| formula | symmetry | system | method | remark | result | expt. |
|---|---|---|---|---|---|---|
| bcc Fe | Im-3m | at 8 GPa | PBEsol | - | density of states within about 0.2 eV of the Fermi energy 0.943 states/eV per atom; avg. Fermi velocity v<sub>F</sub> 4.108 10⁵ m/s; spin polarisation in the vicinity of the Fermi level 46.52 %; maximum spin magnetic moment on a single atom 2.188 μ_B; Drude ħω_p (rms average over x, y and z) 6.877 eV; bulk resistivity × MFP, directional mean 5.252 10⁻¹⁶ Ω m² | Fe (Im-3m) at ambient pressure: plasma energy 4.09 eV (by Drude fit to optical constants); Fe (α, Im-3m) at ambient pressure: ordered moment 2.175 μB (for Fe, 300 K, spin moment) |
| ordered PtS<sub>0.5</sub>Te<sub>0.5</sub> | - | freestanding sheet, -1% uniaxial strain along a shortest lattice vector | LDA | - | density of states within about 0.2 eV of the Fermi energy 0.549 states/eV per atom; strain energy per atom 0.450 meV/atom; σ<sub>2D</sub> (uniaxial, tensile positive) -0.476 N/m | - |
| hexagonal LiZnB<sub>2</sub> | P-6m2, No. 187 | at 6 GPa | revTPSS | - | density of states within about 0.2 eV of the Fermi energy 0.143 states/eV per atom | - |
| orthorhombic TiMo | Cmmm, No. 65 | - | revTPSS | - | density of states within about 0.2 eV of the Fermi energy 1.066 states/eV per atom; avg. Fermi velocity v<sub>F</sub> 4.881 10⁵ m/s | - |
| trigonal ordered W<sub>0.5</sub>Mo<sub>0.5</sub>N | P-3m1, No. 164 | -1.5% biaxial strain in the (0001) plane | PW91 | - | density of states within about 0.2 eV of the Fermi energy 0.453 states/eV per atom; avg. Fermi velocity v<sub>F</sub> 7.249 10⁵ m/s | - |
| FeCo3 | Pmm2 | +0.5% biaxial strain in the (001) plane | rev-vdW-DF2 | - | density of states within about 0.2 eV of the Fermi energy 1.167 states/eV per atom; avg. Fermi velocity v<sub>F</sub> 2.173 10⁵ m/s; spin polarisation in the vicinity of the Fermi level -51.68 %; maximum spin magnetic moment on a single atom 2.369 μ_B; strain energy per atom 0.569 meV/atom; average in-plane stress (tensile positive) 1.564 GPa | - |
| PtCuAl4 | P4/mmm | at 2.5 GPa | PW91 | - | density of states within about 0.2 eV of the Fermi energy 0.360 states/eV per atom | - |
| trigonal IrRhAl | P3m1, No. 156 | - | LAK | - | density of states within about 0.2 eV of the Fermi energy 0.752 states/eV per atom; avg. Fermi velocity v<sub>F</sub> 3.894 10⁵ m/s | - |
| orthorhombic ordered Ta<sub>0.5</sub>Nb<sub>0.5</sub>O<sub>2</sub> | Cmmm, No. 65 | - | revTPSS | - | density of states within about 0.2 eV of the Fermi energy 0.472 states/eV per atom | - |
| ZrTiGe2 | R-3m | +0.8% uniaxial strain along [0001] | revTPSS | - | density of states within about 0.2 eV of the Fermi energy 0.271 states/eV per atom | - |
| monoclinic SrZrNi<sub>4</sub>P<sub>4</sub> | C2/m, No. 12 | -1.5% biaxial strain in the (100) plane, other dimensions held | r2SCAN | - | density of states within about 0.2 eV of the Fermi energy 0.296 states/eV per atom | - |
| WRuCuAl | Pmmm | - | PBE | - | density of states within about 0.2 eV of the Fermi energy 0.487 states/eV per atom; avg. Fermi velocity v<sub>F</sub> 4.931 10⁵ m/s | - |
| tetragonal MnAuZn<sub>2</sub> | P4/mmm, No. 123 | - | LDA (VWN) | - | density of states within about 0.2 eV of the Fermi energy 0.463 states/eV per atom; avg. Fermi velocity v<sub>F</sub> 5.275 10⁵ m/s; spin polarisation in the vicinity of the Fermi level -36.36 %; maximum spin magnetic moment on a single atom 2.666 μ_B | - |
| orthorhombic PbZn<sub>2</sub>Se<sub>3</sub> | Immm, No. 71 | - | PBE | - | density of states within about 0.2 eV of the Fermi energy 0.151 states/eV per atom | - |
| cubic RuCoAl<sub>2</sub> | Fm-3m, No. 225 | - | PBEsol | doubtful | density of states within about 0.2 eV of the Fermi energy 0.523 states/eV per atom | - |
| rhombohedral CrFeCo<sub>4</sub>Ge<sub>2</sub> | R-3m, No. 166 | +1% biaxial strain in the (0001) plane | PBEsol | doubtful: the average over energy may be far from the value at the Fermi level itself, and can even change the other way | density of states within about 0.2 eV of the Fermi energy 0.504 states/eV per atom; spin polarisation in the vicinity of the Fermi level 32.71 % | - |